First-principles data

According to DFT (r2SCAN), rhombohedral V4W [R-3m] (remark: without LO-TO splitting) has a highest-frequency Γ mode without LO–TO splitting of 266 cm⁻¹.
According to PET-OMat-S+D3(BJ) (machine-learned potential), tetragonal NaH2N [P-421m] (remark: without LO-TO splitting) has a highest-frequency Γ mode without LO–TO splitting of 3303 cm⁻¹. Measurements on NaH2N (Fddd) find a highest zone-centre phonon of 3258 cm⁻¹ (powder, 295 K, Raman spectroscopy).
According to HISS, trigonal ScLaPt2Al2 [P-3m1] (at p = 12 GPa) (remark: without LO-TO splitting) has a highest-frequency Γ mode without LO–TO splitting of 372 cm⁻¹.
At the PET-MAD-S 1.6 (machine-learned potential) level, orthorhombic In5PAs2Sb2 [Imm2] (applied [100]–[001] shear of +1.2%) (remark: without LO-TO splitting) shows a highest-frequency Γ mode without LO–TO splitting of 304 cm⁻¹.
According to DFT (PBEsol), tetragonal InGaAl2P4 [P-42m] (remark: without LO-TO splitting) has a highest-frequency Γ mode without LO–TO splitting of 425 cm⁻¹.
At the DFT (PBEsol) level, SnGeSTe [Pm] (-1% biaxial strain in the (100) plane) (remark: without LO-TO splitting) shows a highest-frequency Γ mode without LO–TO splitting of 222 cm⁻¹.
According to PET-OMAD-S+D3(BJ) (machine-learned potential), In3GaAl2Sb6 [P-4m2] (remark: without LO-TO splitting) has a highest-frequency Γ mode without LO–TO splitting of 323 cm⁻¹.
According to BEEF-vdW, orthorhombic HRhS2 [Pmn21] (remark: without LO-TO splitting) has a highest-frequency Γ mode without LO–TO splitting of 2585 cm⁻¹.
At the PET-OMat-S (machine-learned potential) level, Ba2Fe2OS2F2 [I4/mmm] (remark: without LO-TO splitting) shows a highest-frequency Γ mode without LO–TO splitting of 426 cm⁻¹.
At the HSE12s level, AuZn [P-6m2] (on the lattice of AuAl) (remark: without LO-TO splitting) shows a highest-frequency Γ mode without LO–TO splitting of 153 cm⁻¹.
According to DFT (PBEsol), trigonal CsLiZnTe2 [P3m1] (remark: without LO-TO splitting) has a highest-frequency Γ mode without LO–TO splitting of 329 cm⁻¹.
At the DFT (PBEsol) level, rhombohedral Sr2STe [R3m] (remark: without LO-TO splitting) shows a highest-frequency Γ mode without LO–TO splitting of 199 cm⁻¹.
According to hybrid DFT (HSE06), rhombohedral Hf2Nb5 [R-3m] (remark: without LO-TO splitting) has a highest-frequency Γ mode without LO–TO splitting of 199 cm⁻¹.
According to DFT (PBEsol), tetragonal W2RuIr [I4/mmm] (remark: without LO-TO splitting) has a highest-frequency Γ mode without LO–TO splitting of 209 cm⁻¹.
According to PET-OMat-S (machine-learned potential), rhombohedral AlB4P5 [R3m] (remark: without LO-TO splitting) has a highest-frequency Γ mode without LO–TO splitting of 780 cm⁻¹.
At the DFT (PBEsol) level, ilmenite sodium niobium oxide (remark: without LO-TO splitting) shows a highest-frequency Γ mode without LO–TO splitting of 778 cm⁻¹.